- SnGeSi₂O₈ in #71: rigid-ion Morse (force field) frequency of the lowest Γ-point optical mode (negative values denote imaginary frequencies) -120.9 cm-1
- Cd₂SbTaAs₄ in #25: MACE-MPA-0 (machine-learned potential) (remark: without LO-TO splitting) ω_max(Γ) 212 cm-1
- fluorite-type PtGa₂: MACE-MPA-0 (machine-learned potential) V/N 18.1 Å³ per atom [experimental value: volume = 17.21 Å³/atom (diffraction)]
- LaNi₄Cu in #187: DFT (PBEsol) lattice constant a 4.952 Å, lattice parameter c 3.929 Å, density ρ 8.700 g/cm^3, avg. NN distance rNN 2.499 Å, smallest first-neighbour distance of nickel 2.424 Å, d_max from Ni to its first coordination shell 2.492 Å
- HfGeN₂ in #123: DFT (PBE) density of states N(E) averaged over approximately EF ± 0.2 eV 0.355 states/eV per atom, average vF 6.999 10⁵ m/s, isotropic shear modulus μ (Hill approximation) 81.94 GPa, polycrystalline Young's modulus (Hill) 214.9 GPa, elastic constant C11 324.5 GPa, elastic constant C12 138.5 GPa
- LiScCoH₅ in #129, +3% equibiaxial strain in (001): PET-OMat-S (machine-learned potential) strain energy per atom 6.102 meV per atom, average in-plane stress (tensile positive) 3.756 GPa
- V2O5 in Cm: WC (remark: doubtful) harmonic mean of the directional hole effective masses 1.602 mₑ
- Gd₃Al₃B₂Si in #194: PBE+U magnetic moment 0.00 μB/atom
- Zn5Se2Te3 in R3m: Stillinger-Weber (force field) isotropic shear modulus μ (Hill approximation) 30.22 GPa, polycrystalline Young's modulus (Hill) 79.72 GPa, elastic constant C11 123.4 GPa, elastic constant C12 57.87 GPa, elastic constant C13 47.07 GPa, elastic constant C33 112.2 GPa
- Li₂MgMn₃O₈ in #166: PW91 largest atomic spin magnetic moment 2.771 μ_B [experimental value: Li2MgMn3O8 (cation-ordered cubic spinel, P4332): ordered moment = 3 μB (powder, for Mn, 1.8 K, SQUID magnetisation isotherm up to 7 T)]
- TiHfCN in #123: DFT (r2SCAN) (remark: doubtful: it includes the strain energy of another functional's geometry) formation energy per atom -1.58 eV atom⁻¹
- Pt4Zn3Ga3 in P2/m: DFT (PBE) formation energy per atom -0.52 eV atom⁻¹
- tetragonal perovskite potassium metaniobate, uniaxial strain ε = -0.75% along [110]: DFT (LDA) (remark: doubtful) harmonic mean of the directional hole effective masses 1.478 mₑ
- ordered HgTe₀.₇₅S₀.₂₅ in #65: PET-MAD-S 1.6 (machine-learned potential) formation energy per atom 0.12 eV atom⁻¹
- MgScS₂I in #119: PET-MAD-S 1.6 (machine-learned potential) frequency of the lowest Γ-point optical mode (negative values denote imaginary frequencies) 60.27 cm-1
- ordered Zr₀.₅Hf₀.₅O₂ in #4: DFT (LDA) calculated band gap 3.67 eV
- ordered Hf₀.₅Zr₀.₅Se₂, atomically thin sheet, strained +3% along both in-plane axes: DFT (PBE) (remark: without LO-TO splitting) ω_max(Γ) 223 cm-1
- SbInNi₂O₆ in #146, +2% equibiaxial strain in (0001): DFT (PBE) calculated band gap 0.18 eV
- W2MoO9 in Cmmm: DFT (PBE) calculated band gap 0.20 eV
- MgCdZn₂O₄ in #38, uniaxial strain ε = -1% along [100]: PBE0@PBE calculated band gap 2.96 eV
- HfSnS₂Se₂ in #6, uniaxial strain ε = +2% along [001]: PBE+D3(BJ) strain energy per atom 2.640 meV per atom, uniaxial normal stress (compression negative) 1.772 GPa
- calcium difluoride (CaF₂) in #26, [100]–[010] shear strain: +3.38%: DFT (PBE) static k value 9.2 [experimental value: unstrained CaF2 (fluorite, Fm-3m): static permittivity = 6.7 (293 K)]
- MoPtS₄ in #187: DFT (PBEsol) density of states N(E) averaged over approximately EF ± 0.2 eV 0.546 states/eV per atom
- AuCuBr₂ in #160, under 1.5 GPa: DFT (PBE) V/N 25.4 Å³ per atom